DFT results

DFT (PBEsol) run on Ba10CaLa (I4/mmm) (remark: without LO-TO splitting) finished: highest-frequency Γ mode without LO–TO splitting = 113 cm-1
r2SCAN meta-GGA run on Pt5Pd intermetallic (P4/mmm) finished: out-of-plane (c-axis) ρλ product = 5.118 10⁻¹⁶ Ω m²
r2SCAN meta-GGA run on WC-type niobium nitride, at a pressure of 7.5 GPa finished: V/N = 10.6 Å^3/atom [experimental value: NbN (P-6m2) at ambient pressure: volume = 10.44 Å³/atom (diffraction)]
HSE06 hybrid DFT run on Co4HfNbSi4 (cobalt hafnium niobium silicide) (Cmmm) finished: electronic DOS in a window of about ±0.2 eV centered on the Fermi energy = 0.303 states/eV per atom
r²SCAN+SOC run on NbRu3 intermetallic (I4/mmm) finished: electronic DOS in a window of about ±0.2 eV centered on the Fermi energy = 1.002 states/eV per atom, ⟨vF⟩ = 4.802 10⁵ m/s, energy relative to the P63/mmc phase = 51.30 meV atom⁻¹
HSE06+D3(BJ) run on ScSb2Se2S2Br (C2/m), +1% uniaxial strain along [010] finished: calculated band gap Eg = 1.78 eV
DFT (PBEsol) run on Ta3Pd intermetallic (Pm-3n) finished: K0 = 224 GPa
DFT (PBEsol) run on WCoCuAl (P4mm) finished: lowest q = 0 optical phonon frequency ν_opt (minus sign if imaginary) = 149.8 cm-1, phonon resistivity ρph perpendicular to c at T = 300 K = 18.48 μΩ cm, phonon-limited electrical resistivity ρc at 300 K = 14.54 μΩ cm, e-ph coupling constant = 0.257, conduction-electron mean free path at 300 K = 8.265 nm